DFT results

| formula | symmetry | measured | method | bulk modulus [GPa] |
|---|---|---|---|---|
| Sr₂IrCd | Cm, no. 8 | - | MACE-MPA-0 (machine-learned potential) | 20 |
| W₂Mo₂Si₇Ge | I4mm, no. 107 | - | DFT-PBEsol | 221 |
| TaB2 | Pmmn | TaB2 (AlB2-type hexagonal, P6/mmm): bulk modulus = 336.3 GPa (powder, equation of state from high-pressure X-ray diffraction) | BEEF-vdW | 251 |
| Hf₃TaCN₃ | Pm-3m, no. 221 | - | DFT (LDA) | 314 |
| Mg₃TiAg₄ | P4/mmm, no. 123 | - | DFT-HSE06 | 75 |
| FrRbAg2TeSe | C2/m | - | PET-MAD-S 1.6+D3(BJ) (machine-learned potential) | 28 |
| Sr₄BaO₅ | I4/mmm, no. 139 | - | MACE-MPA-0 (machine-learned potential) | 79 |
| VTiGe | P-62m, no. 189 | - | DFT-PBEsol | 159 |
| Be3CdZn2Te6 | P3m1 | - | DFT-PBEsol | 52 |
| BaSb2O6 | C2/m | - | HISS | 94 |
| Ni₂InSn | P4/mmm, no. 123 | - | PET-OMat-S (machine-learned potential) | 113 |
| NbIrPb | F-43m, no. 216 | - | DFT (LDA) | 185 |